When AgTi₂O₅ (Cmcm, orthorhombic) is calculated with DFT (r2SCAN), the maximum local moment m_max is 0.31 Bohr magnetons, the volume magnetization μ0M is 0.00 T and the min(E_non-FM) − EFM is -37 meV per magnetic atom. When LiY9C6 (P-31m) is calculated with DFT (r2SCAN), the heat of formation is -0.3 eV atom⁻¹. We ran hybrid DFT (HSE06) on rhombohedral LaAlO₃ (remark: without LO-TO splitting) and found that its highest optical phonon frequency at Γ is 771 1/cm. When MnN (P4/mmm, tetragonal) is calculated with r²SCAN+U, the bulk modulus B is 95 GPa. Experiment gives MnN (I4/mmm) a bulk modulus of 173 GPa (powder, X-ray diffraction in a diamond anvil cell). When GeSe (Pmn2₁, orthorhombic) is calculated with r²SCAN+D4, the bulk modulus B is 19 GPa. As measured, GeSe (Pnma) has a bulk modulus of 37.9 GPa. We ran DFT (r2SCAN) on Pd₁₁Ag₂₄Te (Cm, monoclinic) and found that its volume is 17 Å^3/atom. When the AuBe₇Si(0001) surface (P3̄m1, trigonal) (alternative termination) is calculated with DFT (r2SCAN), the E_surf is 0.4 J m-2. When TaCu₃Po₄ (P4̄3m, cubic) is calculated with DFT (r2SCAN), the shear modulus is 20 GPa and the modulus of elasticity is 49 GPa. We ran DFT (r2SCAN) on L12 AgAu₃ and found that its volume is 17 Å^3/atom. When the BeRh₂O₄(001) surface (Pnma, orthorhombic) is calculated with DFT (r2SCAN), the E_surf is 1.5 J m-2. We ran DFT (r2SCAN) on the OsPt₃Si₂(113) surface (P4̄m2, tetragonal) and found that its E_surf is 2.0 J m-2. When MgZrF₆ (R3̄, rhombohedral) is calculated with hybrid DFT (HSE06), the calculated energy band gap is 9.3 eV. We ran DFT (r2SCAN) on TiNbReHg (P4/nmm) and found that its shear modulus is 61 GPa and its modulus of elasticity is 160 GPa. We ran r²SCAN+rVV10 on CaHgMo2O8 (I-4) and found that its calculated energy band gap is 2.3 eV. We ran r²SCAN+rVV10 on Hf₂Ni₂SnGe (P4̄m2, tetragonal) and found that its bulk modulus B is 150 GPa. When MgBeAlF₇ (P2₁3, cubic) is calculated with hybrid DFT (HSE06), the volume is 14 Å^3/atom.